In experiments on WSc6O12 (R-3), the volume is 11.64 Å³/atom (diffraction). Calculations on WSc6O12 (R-3, No. 148) with SCAN+rVV10 yield a volume of 11.3 Å³ per atom.
Calculations on GaTi4B2S (P-6m2, No. 187) with MACE-MPA-0 (machine-learned potential) (remark: without LO-TO splitting) yield a top optical phonon of 421 cm⁻¹.
Calculations on Ca2AsPS6 (R3, No. 146) (-0.5% biaxial strain in the (0001) plane) with HSE06+D3 yield a volume of 24.9 Å³ per atom.
With TM, we obtain for NiMgP (P-6m2, No. 187) an energy of formation of -0.52 eV per atom.
With rVV10, we obtain for Zr2SiPTe2 (P-4m2, No. 115) a bulk modulus of 49 GPa.
Calculations on SnCu2Ni2 (I4mm, No. 107) with HSE06 yield a volume of 13.1 Å³ per atom.
With r²SCAN, we obtain for Cd4ZnSSeTe3 (Cm, No. 8) a density of 5.542 g/cm³, a mean distance to the nearest neighbour of 2.613 Å, a lattice constant a of 14.69 Å, a lattice constant b of 4.391 Å, a lattice constant c of 10.82 Å and a β of the conventional cell of 120.0 °.
When VF5 (Pnma) at ambient pressure is measured, the volume is 14.16 Å³/atom (diffraction). Calculations on VF5 (vanadium pentafluoride) (P4/n, No. 85) (at 1.5 GPa) with rVV10 yield a volume of 12.5 Å³ per atom.
With r²SCAN, we obtain for Cu2CdVS2Se2 (Fmm2) (remark: without LO-TO splitting) a top optical phonon of 396 cm⁻¹.
Calculations on Hg2Li2RbCsTe4 (Cmm2, No. 35) with evGW0@PBEsol yield a calculated band gap of 2.89 eV.
With r²SCAN, we obtain for HgBa2S2Br2 (C2/m, No. 12) a mean electron mass of 0.55 electron masses.
With PBEsol, we obtain for SnHf3 (Pm-3n, No. 223) an energy of formation of -0.27 eV per atom.